DFT results

Within r2SCAN, In2TeS4 (I4/m) is found to have a K_0 of 21 GPa.

Within r2SCAN, Nb2Co (I4/mcm) is found to have an elastic shear modulus of 66 GPa and a tensile modulus of 179 GPa.

Within HSE06, La2SnS5 (Pbam) is found to have a theoretical E_gap of 0.58 eV.

Within r2SCAN+rVV10, Hg2Cd2ZnSe5 (I-4m2) is found to have a density ρ of 6.60 g/cm3, an energy above the convex hull of competing phases of 23 meV atom⁻¹ and a crystal binding energy relative to isolated atoms of 2.47 eV per atom.

NiGeO3 (R-3) was studied in r2SCAN+U, where its K_0 equals 216 GPa.

Sr2NdMn3O9 (C2/c) was studied in r2SCAN (remark: 4f moments left out), where its maximum atomic magnetic moment μ_max equals 2.82 Bohr magnetons, its μ_0M equals 0.00 T, its absolute value of the spin polarization at E_F equals 0.00 % and its E(lowest non-FM order) − E(FM) equals -4 meV per magnetic atom.

Within r2SCAN, alpha-Ta2C (P-3m1) is found to have a V/N of 13.8 Å³/atom. In the lab, it shows a volume of 13.77 Å³/atom (293 K, diffraction).

Within r2SCAN+U, MgMnTi2O6 (R-3) is found to have a K_0 of 177 GPa.

The (10-11) surface of Gd3Ni8Sn4 (P63mc) was studied in r2SCAN, where its surface formation energy equals 1.40 J/m².

A (3 3 1)-oriented surface of IrSi2 (Fm-3m) was studied in r2SCAN, where its surface formation energy equals 1.39 J/m².

Within LDA, Mg4PtCu (I422) (compare: mixture) is found to have a theoretical LDA band gap of 0.00 eV.

Within r2SCAN, a (0 1 0)-oriented surface of β-KSiH3 (Pnma) is found to have a surface formation energy of 0.19 J/m².

La2Mo3O12 (C2/c) was studied in r2SCAN+U, where its elastic shear modulus equals 29 GPa and its tensile modulus equals 74 GPa.

Within r2SCAN+rVV10, Cu2CdBr4 (I-42m) is found to have a density ρ of 5.10 g/cm3, an energy above the convex hull of competing phases of 62 meV atom⁻¹ and a crystal binding energy relative to isolated atoms of 2.81 eV per atom.

Within HSE06, BaSn3O4 (P-62c) is found to have a total magnetic moment per atom of 0.00 μ_B/atom.

FeRh6B3 (Cmc21) was studied in r2SCAN, where its density ρ equals 10.20 g/cm3, its energy above the convex hull of competing phases equals 60 meV atom⁻¹, its crystal binding energy relative to isolated atoms equals 5.86 eV per atom and its N(E_F) equals 0.69 per eV per atom.

CaPd2As (Pnma) was studied in r2SCAN, where its V/N equals 18.5 Å³/atom.

ZnIn2Se4 (I-4) was studied in r2SCAN+rVV10, where its heat of formation equals -0.74 eV per atom.

Within HSE06 with spin-orbit coupling, laitakarite (Bi4Se3) (R-3m) is found to have a theoretical E_gap of 0.00 eV.

Within r2SCAN, La3BiO6 (P21/m) (remark: the crystal is unstable) is found to have an O2 release energy of 4.12 eV per molecule.

Within PBEsol+U+V (U and V by linear response), VO2(B) (element: V) is found to have a PBEsol+U+V band gap of 1.70 eV. Experimentally, VO2 (C2/m) has a band gap of 0.6 eV (give or take 0.1, in a phase that strain holds, at an unstated temperature, by infrared spectroscopy and ellipsometry, on a twinned crystal).

Within r2SCAN, Cs2PaSe3 (Cmcm) is found to have an energy difference ΔE = E(AFM) − E(FM) with both states in the same structure of -0.9 meV per magnetic atom, a shift in FM stabilisation energy relative to antiparallel order for each 1% of volume expansion of -0.04 meV per magnetic atom, a local moment size ratio m_FM/m_AFM of 1.00 and an excess volume ΔV/V of the FM configuration over the antiparallel configuration of -0.01 %.

DyCuAl (P-62m) was studied in r2SCAN, where its density ρ equals 7.45 g/cm3, its energy above the convex hull of competing phases equals -50 meV atom⁻¹ and its N(E_F) equals 0.60 per eV per atom.

Within r2SCAN, ScTi2N3 (P-3m1) is found to have a density ρ of 5.05 g/cm3, an energy above the convex hull of competing phases of 0 meV atom⁻¹, a crystal binding energy relative to isolated atoms of 6.65 eV per atom and a N(E_F) of 0.33 per eV per atom.